Task: estimate the r2SCAN0 result for rhombohedral neodymium aluminum oxide.
Answer: static permittivity 21.7
As measured, NdAlO3 (R-3c) has a static permittivity of 22.3 (ceramic, at 10 GHz).

Task: estimate the LAK result for monoclinic Zn$_2$MoO$_7$Se (P2$_1$, monoclinic).
Answer: calculated least direct gap 4.25 eV

Q: What does MS2 give for A15 triniobium germanide?
A: The lattice constant a is 5.120 Å.
Experimentally, it has a = 5.166 Å (β-W).

Task: estimate the B3LYP result for fluorite-type SrCl2 (Fm-3m).
Answer: energy of formation -2.77 eV per atom
Experimentally, it has a formation enthalpy of -828.4 kJ/mol (298 K).

Q: What does BEEF-vdW give for orthorhombic Cs$_2$Sb (Pnma, orthorhombic)?
A: The volume is 52.9 Å³ per atom.
In experiments on it, the volume is 46.27 Å³/atom (diffraction).

Task: estimate the r2SCAN result for tetragonal Ir$_2$EuSi$_2$ (I4/mmm, tetragonal).
Answer: cohesive energy 6.21 eV per atom

Q: What does r2SCAN give for Pb7O4(BO3)Br3 (C2/c)?
A: The cohesive energy is 4.21 eV per atom.

Q: What does B3LYP give for cubic sodium chlorate (remark: of the electrons alone, at long wavelengths)?
A: The refractive index is 1.49 and the birefringence is 0.000.
Experimentally, it has a refractive index of 1.513 (at 656.3 nm, 298 K).